When tetragonal Ti5MoCo4 (P4/mmm) is calculated with SOGGA, the V/N is 13.1 Å³/atom.
When AsInPbCl6 (P312) is calculated with HSE06, the V/N is 32.9 Å³/atom.
When orthorhombic Cs2PbClI3 (Immm) is calculated with PET-OMat-S (machine-learned potential), the V/N is 51.7 Å³/atom.
We ran r2SCAN on tetragonal RuCoIr6 (P4/mmm) (pressurized to 5 GPa) and found that its V/N is 13.6 Å³/atom.
We ran TM on hexagonal CsGdO2 (P6_3/mmc) (+4.5% (0001) biaxial strain) and found that its V/N is 20.1 Å³/atom.
When orthorhombic SnSe (Pnma) is calculated with rev-vdW-DF2, the V/N is 27.3 Å³/atom. As measured, SnSe (Fm-3m) has a volume of 27.27 Å³/atom (diffraction).
We ran HSE06 on tetragonal Sr2AgAuBi2 (P-4m2) (-2% uniaxial deformation along [100]) and found that its V/N is 30.3 Å³/atom.
When C6H15Cl3CuN2O (Pna21) (at 0.5 GPa) is calculated with rVV10, the V/N is 9.4 Å³/atom. Experiment gives C6H15Cl3CuN2O (Pna21) at ambient pressure a volume of 9.76 Å³/atom (93 K, diffraction).
When FeCo3Ni4 (Immm) is calculated with MACE-MPA-0 (machine-learned potential), the V/N is 11.1 Å³/atom.
When orthorhombic Hf2CN (Pmm2) is calculated with PBEsol, the V/N is 11.8 Å³/atom.
We ran AM05 on Ti7GaN2 (Fm-3m) and found that its V/N is 13.7 Å³/atom.
When orthorhombic Zr2As2Te (Immm) is calculated with PBEsol, the V/N is 24.9 Å³/atom.
We ran WC on cubic YRu (Pm-3m) (-2.25% uniaxial deformation along [111]) and found that its V/N is 18.9 Å³/atom.
We ran HSE06 on orthorhombic Ir2Sn (Pnma) and found that its V/N is 15.8 Å³/atom.
When orthorhombic ScPt2Ge (Cmcm) is calculated with HSE03, the V/N is 16.6 Å³/atom.
We ran PBEsol on orthorhombic AgAu2In (Cmc2_1) and found that its V/N is 18.2 Å³/atom.
When HfRhNiZn (I-4m2) is calculated with PET-OMat-S (machine-learned potential), the V/N is 14.7 Å³/atom.
We ran r2SCAN on trigonal Fe2Pt (P-3m1) (pressurized to 20 GPa) and found that its V/N is 12.3 Å³/atom.
We ran r2SCAN on triclinic Mg2CuInSe4 (P1) (P1 ordering, 54% unlike pairs) and found that its V/N is 25.4 Å³/atom.
We ran r2SCAN on hexagonal InGaS3 (P6_1) and found that its V/N is 23.9 Å³/atom.
When monoclinic Bi3As5Te6 (Pm) (+1% (001) biaxial strain) is calculated with PBEsol, the V/N is 28.5 Å³/atom.
When lithium niobate-type ZnGeO3 is calculated with SevenNet-l3i5 (machine-learned potential), the V/N is 10.0 Å³/atom.
We ran TPSS on GaScB2N4 (I-4m2) and found that its V/N is 10.2 Å³/atom.
When W2Co3Ag3 (Amm2) (at 5 GPa) is calculated with SevenNet-l3i5 (machine-learned potential), the V/N is 14.5 Å³/atom.
When monoclinic CrTa4NbB6 (P2/m) is calculated with HSE06, the V/N is 11.5 Å³/atom.
We ran rigid-ion Morse (force field) on orthorhombic CaZn2O3 (Immm) and found that its V/N is 11.1 Å³/atom.
When Fe6PtPd (Cm) is calculated with r2SCAN (remark: doubtful: it relaxed to a cell whose proportions differ from the given one's by over 8%), the V/N is 13.0 Å³/atom.
We ran HISS on rhombohedral Fe2OsB3 (R32) and found that its V/N is 8.6 Å³/atom.
When rhombohedral In5Ga2As2Sb5 (R3m) (pressurized to 1 GPa) is calculated with PET-OMat-S (machine-learned potential), the V/N is 32.0 Å³/atom.
We ran r2SCAN on orthorhombic Ca2Ga2O5 (Ima2) (+1% (001) biaxial strain) and found that its V/N is 12.3 Å³/atom.
When rhombohedral ordered Mg0.25Cd0.75S0.5Se0.5 (R3m) (+3% (0001) biaxial strain) is calculated with PBEsol, the V/N is 21.2 Å³/atom.
We ran MACE-MPA-0 (machine-learned potential) on monoclinic In2S (C2/m) (remark: doubtful: it relaxed to a cell whose proportions differ from the given one's by over 8%) and found that its V/N is 28.4 Å³/atom.